DFT results

## CsGaOSe in Pmm2, no. 25
DFT (PBEsol) results
mean atomic volume: 25.0 Å3/atom

## B$_4$C$_4$HfSr in P4/m, no. 83
DFT (PBEsol) results
mean atomic volume: 9.8 Å3/atom

## L12 lanthanum tristannide in Pm$\bar{3}$m, no. 221
DFT (r2SCAN) results
mean atomic volume: 27.6 Å3/atom
measured: volume = 27.17 Å³/atom (diffraction)

## BiLi$_2$S$_4$Sb in Pmma, no. 51
DFT-LDA results
mean atomic volume: 20.3 Å3/atom

## CoHf$_5$Sn$_3$ in P6$_3$/mcm, no. 193
DFT (PBE) results
mean atomic volume: 20.6 Å3/atom

## lutetium oxysulfide in P$\bar{3}$m1, no. 164
DFT (PBE) results
mean atomic volume: 15.8 Å3/atom

## S$_2$SeZn$_3$ in P3m1, no. 156
PBE+D3 results
mean atomic volume: 20.7 Å3/atom

## AlAs$_4$GaIn$_2$ in Pm, no. 6
SevenNet-l3i5 (machine-learned potential) results
mean atomic volume: 26.6 Å3/atom